DFT results

At the rev-vdW-DF2 level, carbon bisulfide (space group Cmce) (external pressure of 6 GPa) (remark: without LO-TO splitting) shows a top optical phonon of 1520 cm⁻¹. When CS2 (Cmce) at ambient pressure is measured, the highest zone-centre phonon is 1530 cm⁻¹ (ATR infrared).

According to DFT-PBEsol, RbLiCdO₂ (space group P3m1) (remark: doubtful) has a static permittivity of 11.2.

At the DFT-PBEsol level, PdAg₃ (space group I4/mmm) shows a density of states within about 0.2 eV of the Fermi level of 0.292 states/eV per atom, a mean Fermi velocity of 9.839 10⁵ m/s, a Drude plasma energy (mean over directions) of 7.317 eV, a Drude plasma energy (in the basal plane) of 7.151 eV, a Drude plasma energy (along c) of 7.638 eV and a resistivity times mean free path, ρλ (mean over directions) of 9.917 10⁻¹⁶ Ω m².

At the r2SCAN+D3(BJ)-ATM level, CsRbSb2STe3 (space group P1) (remark: doubtful: it includes the strain energy of another functional's geometry) shows an energy of formation of -0.67 eV per atom.